DFT results

Calculations on the Hf-V compound HfV<sub>5</sub> in Cmmm with rev-vdW-DF2 yield a volume per atom of 14.6 Å³ per atom. With DFT (r2SCAN), we obtain for Sn in P4<sub>3</sub>2<sub>1</sub>2 a Debye characteristic temperature from elastic data of 215.4 K. As measured, Sn (phase not stated) has a Debye temperature of 195 K (calorimetric, low-temperature limit). With HSE12, we obtain for the Re-Ir compound Re<sub>3</sub>Ir in Pm-3m (+2% biaxial strain in the (001) plane, other dimensions held) a computed band-gap energy of 0.00 eV. With DFT (PBEsol), we obtain for La<sub>2</sub>TaN<sub>3</sub>O in Immm a volume per atom of 14.6 Å³ per atom. Calculations on the tantalum oxide Ta<sub>2</sub>O<sub>5</sub> in Pbam (+2% uniaxial strain along [100]) with HSE06@PBE yield a computed E<sub>g</sub> (direct) of 4.837 eV. Measurements on unstrained Ta2O5 (Amm2) find a band gap of 4.0 eV (powder, diffuse reflectance). With PET-OMAD-S (machine-learned potential), we obtain for Ga<sub>2</sub>InPAs<sub>2</sub> in P3m1 (-1.5% biaxial strain in the (0001) plane) an energy difference ΔE with respect to the unstrained lattice of 4.652 meV/atom and an average of the two in-plane principal stresses (tension taken as positive) of -2.138 GPa. With DFT (r2SCAN), we obtain for AuS<sub>2</sub>Cl in C222<sub>1</sub> a directionally averaged hole effective mass (harmonic mean) of 1.492 m0. Calculations on the Pd-Al compound Pd<sub>2</sub>Al in I4/mcm with DFT (PBEsol) yield a mass density of 9.094 g/cm³, a mean nearest-neighbour distance of 2.528 Å, a length of lattice vector a of 5.769 Å, a unit-cell edge length c of 5.264 Å and a ⟨d<sub>NN</sub>⟩ (Al site, 10-fold coordination) of 2.549 Å. Measurements on Pd2Al (Pnma) find a density of 9.339 g/cm³ (X-ray).